First-principles data

crystal & space group & experiment & functional & remark & result \\
\hline
samarium oxide & C2/m, #12 & Sm2O3 (B-form, C2/m): optical gap = 5.04 eV (film, 298 K, UV absorption edge) & HSE06 & 4f levels left out & calculated least direct gap 5.41 eV; calculated band gap with spin-orbit coupling 5.24 eV \\
Bi$_{7}$TaSi$_{8}$O$_{28}$ & P1, #1 & - & HSE06 & - & calculated least direct gap 2.45 eV \\
gallium telluride & R$\bar{3}$m, #166 & GaTe (P63/mmc): smallest direct gap = 1.45 eV (film, optical transmission) & HSE06 & - & calculated least direct gap 1.02 eV \\
HfSiO4 & I41/amd & HfSiO4 (amorphous): band gap = 6.0 eV & HSE06 & - & calculated least direct gap 7.66 eV; calculated band gap with spin-orbit coupling 7.27 eV \\
rubidium sodium sulfide RbNaS & P4/nmm, #129 & - & HSE06 & - & calculated least direct gap 3.45 eV \\
indium telluride InTe$_{2}$ & Pnnm, #58 & - & HSE06 & - & calculated least direct gap 0.24 eV \\
Ba$_{4}$CaPdSi$_{8}$B$_{4}$O$_{28}$ & Fmm2, #42 & - & r²SCAN & - & calculated least direct gap 2.52 eV \\
GdBiO3 & R-3 & GdBiO3 (fluorite-type cubic, Fm-3m): band gap = 2.25 eV (powder, UV-Vis diffuse reflectance) & HSE06 & - & calculated least direct gap 4.12 eV; density 8.55 g/cm³; energy above competing phases 89 meV/atom \\
barium tungsten nitride Ba$_{3}$WN$_{4}$ & Pbca, #61 & - & HSE06 & - & calculated least direct gap 2.93 eV; calculated band gap with spin-orbit coupling 2.92 eV \\
AgInMo2O8 & C2 & AgInMo2O8 (phase not stated): optical gap = 2.25 eV (powder, nanostructure, hydrothermal nanosheets, from absorption edge, UV-vis diffuse reflectance) & HSE06 & - & calculated least direct gap 2.13 eV; calculated band gap with spin-orbit coupling 1.79 eV; density 6.00 g/cm³; energy above competing phases 83 meV/atom \\
orthorhombic sodium tantalate & Pnma, #62 & band gap = 4.0 eV (perovskite, approximate) & HSE06 & - & calculated least direct gap 4.21 eV; calculated band gap with spin-orbit coupling 4.11 eV \\
CuC$_{2}$N$_{4}$H$_{3}$ & P2$_{1}$/c, #14 & - & HSE06 & - & calculated least direct gap 3.88 eV \\